compound, space group, system, theory, remark, result, measured
rhombohedral GeSi3, "R3m, no. 160", -0.75% biaxial strain in the (0001) plane, SevenNet-l3i5 (machine-learned potential), -, lowest optical phonon frequency at Γ (imaginary shown as negative) 110.3 cm⁻¹, -
cubic V6AlSb, "Pm-3, no. 200", on the lattice of V6AlAs, GGA-PBEsol, -, magnetization M 0.00 μB/atom, -
trigonal AgCuAl2, "P3m1, no. 156", -, GGA-PBEsol, -, "resistivity–mean free path product in the basal plane 10.83 10⁻¹⁶ Ω m²; bulk resistivity × MFP, c direction 11.37 10⁻¹⁶ Ω m²", -
ahrensite (Fe2SiO4), -, -, GGA-PBEsol, -, DOS within ~0.4 eV of EF 0.403 states/eV per atom; spin polarization around the Fermi energy -99.67 %; maximum local spin moment 3.509 μB, "Fe2SiO4 (fayalite, Pnma): ordered moment 3.83 μB (for Fe, 35 K, M2 site, neutron diffraction)"
monoclinic Zr2CoCu, "Pm, no. 6", -, SevenNet-l3i5 (machine-learned potential), -, "G_VRH 15.87 GPa; modulus of elasticity (Hill average) 45.52 GPa; Voigt-Reuss-Hill Poisson ratio ν_VRH 0.434; speed of sound (longitudinal, polycrystalline) 4.277 km s⁻¹; shear sound speed (polycrystalline) 1.463 km s⁻¹; Debye temperature derived from elastic moduli 192.4 K", -
low-temperature 4H-SrMnO3, -, -, PBE+U, -, volume 12.2 Å³/atom, SrMnO3 (P63/mmc): volume 11.64 Å³/atom (diffraction)
tetragonal HfZrO4, "P-4m2, no. 115", -2.25% biaxial strain in the (001) plane, GGA-PBE, -, lowest optical phonon frequency at Γ (imaginary shown as negative) 100.1 cm⁻¹; mean clamped-ion dielectric constant 5.234, -
monoclinic B2NAs, "C2/m, no. 12", -3% biaxial strain in the (001) plane, rVV10, -, a 12.72 angstrom; cell parameter along the b axis 2.583 angstrom; c-axis length 5.433 angstrom; mass per unit volume 4.297 g cm⁻³; nearest-neighbor distance averaged over all atoms 1.635 angstrom; minimum first-shell coordination distance d_min of N 1.446 angstrom, -
BiNbO4, Cmmm, -, PW91, doubtful: it includes the strain energy of another functional's geometry, formation enthalpy -2.02 eV/atom, -
grattarolaite (Fe3PO7), "R3m, no. 160", "-2.25% biaxial strain in the (0001) plane, other dimensions held", GGA-PBEsol, not the ground state, magnetization M 1.36 μB/atom, -
rhombohedral Sc2LuAlO6, "R3, no. 146", -, MACE-MPA-0 (machine-learned potential), -, bulk modulus B 171 GPa, -
trigonal ScGaN2, "P3m1, no. 156", -, GGA-PBE, -, volume 13.2 Å³/atom, -
rhombohedral Sc2InGaO6, "R3, no. 146", +0.5% biaxial strain in the (0001) plane, r2SCAN+rVV10, -, electron effective mass m* 0.43 mₑ, -
rhombohedral AlInN2, "R-3m, no. 166", on the lattice of ScInN2, GGA-PBEsol, -, bulk modulus B 113 GPa, -
β′-AuZn, -, -, GGA-PBEsol, -, mass per unit volume 14.23 g cm⁻³; nearest-neighbor distance averaged over all atoms 2.709 angstrom; a 3.129 angstrom; avg. NN distance at the Au site (8 neighbors) 2.709 angstrom, a = 3.152 Å (CsCl type (B2))
tetragonal KSr4Co10As10, "I4/m, no. 87", -, GGA-PBE, -, magnetization M 0.18 μB/atom, -
SnPbGe2, P-4m2, -, MACE-MPA-0 (machine-learned potential), -, G_VRH 14.79 GPa; modulus of elasticity (Hill average) 39.07 GPa; C11 60.79 GPa; C12 19.17 GPa; C13 29.72 GPa; C33 48.75 GPa, -
VTiSi2, Cmmm, -, GGA-PBE, -, volume 13.8 Å³/atom, -
hcp Al, "P63/mmc, no. 194", -, SCAN, -, volume 16.4 Å³/atom, Al (Fm-3m): volume 16.60 Å³/atom (diffraction)
tetragonal HfTaC2, "P4/mmm, no. 123", -, r2SCAN+rVV10, -, formation enthalpy -0.98 eV/atom, -
tetragonal LuIn2Ga, "P4/mmm, no. 123", +1.6% uniaxial strain along [100], SevenNet-0 (machine-learned potential), -, volume 22.8 Å³/atom, -
tetragonal NbZrC2, "P4/mmm, no. 123", on the lattice of HfZrC2, GGA-PBEsol, -, nearest-neighbor distance averaged over all atoms 2.319 angstrom; avg. NN distance at the Nb site (6 neighbors) 2.319 angstrom, -
Ba3TaHf2O9, P4/mmm, -, GGA-PBE, -, mass per unit volume 8.307 g cm⁻³; nearest-neighbor distance averaged over all atoms 2.253 angstrom; a 4.172 angstrom; c-axis length 12.56 angstrom; avg. NN distance at the Hf site (6 neighbors) 2.095 angstrom, -
trigonal NbAlMo, "P3m1, no. 156", -, MACE-MPA-0 (machine-learned potential), without LO-TO splitting, top zone-centre optical mode 273 cm⁻¹, -
spinel Zr3N4, -, -, rev-vdW-DF2, -, calculated bandgap 0.52 eV, Zr3N4 (phase not stated): band gap 2.2 eV (approximate value)
rhombohedral Pb2ZrTiO6, "R3m, no. 160", -1% uniaxial strain along [0001], GGA-PBEsol, -, average transverse strain 0.236 %, -
cubic Sr3GeSe4, "Pm-3m, no. 221", -, GGA-PBE, -, electron effective mass m* 0.15 mₑ, -
HfZrWC, P-6m2, -2% uniaxial strain along [0001], r2SCAN meta-GGA, -, volume 16.2 Å³/atom, -
MnPS3, -, free-standing 2D crystal, DFT-LDA, -, maximum local spin moment 1.793 μB, -
rhombohedral InGa4As2Sb3, "R3m, no. 160", -, PET-OMat-S (machine-learned potential), -, formation enthalpy -0.18 eV/atom, -
half-Heusler MgCuSb, -, -1.5% biaxial strain in the (001) plane, GGA-PBEsol, without LO-TO splitting, top zone-centre optical mode 231 cm⁻¹, -
hexagonal CuGa2SnN4, "P-6m2, no. 187", -, PET-MAD-S 1.6 (machine-learned potential), -, C44 68.77 GPa, -